TaSTe (P-6m2) by PBE+D3(BJ) => atomic volume 21 Å³ per atom
AlGaSc₂S₅O (Cm) by PBEsol => atomic volume 18 Å³ per atom
AlTi (P4/nmm), ε_[100] = -0.5%, uniaxial by PBEsol => atomic volume 16 Å³ per atom
SnSi₂O₆ (C2), (001)-plane biaxial strain: -2.4% by SevenNet-0+D3(BJ) (machine-learned potential) => atomic volume 14 Å³ per atom
YScO₃ (P6₃/mmc), at p = 3 GPa by PET-OMat-S+D3(BJ) (machine-learned potential) => atomic volume 14 Å³ per atom
Ba₄TeSe₃ (Pm3̄m) by LDA => atomic volume 36 Å³ per atom
VO₂ (I4/m), at p = 15 GPa by PBE => atomic volume 11 Å³ per atom; vs expt.: VO2 (P21/c) at ambient pressure: volume 9.79 Å³/atom (diffraction)
Ta₃CN₂ (Amm2), (001)-plane biaxial strain: -1.5% by PBE => atomic volume 12 Å³ per atom
Ti₃Nb₂N₅ (I4/mmm) by PBEsol => atomic volume 10 Å³ per atom
alpha-ThSi2-type LaSi₂ by vdW-DF-cx => atomic volume 21 Å³ per atom
InGaN2 (P3m1) by GFN1-xTB (tight binding) => atomic volume 15 Å³ per atom
Pb₄AuRh (I422) by PET-OMAD-S (machine-learned potential) => atomic volume 23 Å³ per atom
Al2PSb (P3m1) by vdW-DF-C09 => atomic volume 25 Å³ per atom
ZnHgCdTe₃ (Imm2) by PET-OMat-S (machine-learned potential) => atomic volume 34 Å³ per atom
Ti₂SrBaO₆ (P4mm), (110)-plane biaxial strain: -2% by PBEsol => atomic volume 12 Å³ per atom
MoTiGe₂Si₂ (C2), (100)-plane biaxial strain: +1.2% by PET-OMat-S (machine-learned potential) => atomic volume 15 Å³ per atom
VNb₄N₅ (P6̄m2) by PBEsol => atomic volume 10 Å³ per atom
HgCd₂Te₃ (I4̄m2) by WC => atomic volume 34 Å³ per atom
GeSiO₄ (I4̄) by SevenNet-0 (machine-learned potential) => atomic volume 16 Å³ per atom
Nb₂S₃Se (P3m1) by GFN1-xTB (tight binding) => atomic volume 17 Å³ per atom
TlZnScC₂ (P4̄m2) by rev-vdW-DF2 => atomic volume 17 Å³ per atom
Zr₂CS MAX phase (P6₃/mmc), (112̄0)-plane biaxial strain: +2.4% by r2SCAN => atomic volume 16 Å³ per atom; vs expt.: unstrained Zr2CS (P63/mmc): volume 15.12 Å³/atom (diffraction)
VTa₂N₃ (P6̄), (0001)-plane biaxial strain: -0.75% by LDA => atomic volume 10 Å³ per atom
AlScMgO₄ (R3m), (0001)-plane biaxial strain: +1% by MACE-MPA-0 (machine-learned potential) => atomic volume 11 Å³ per atom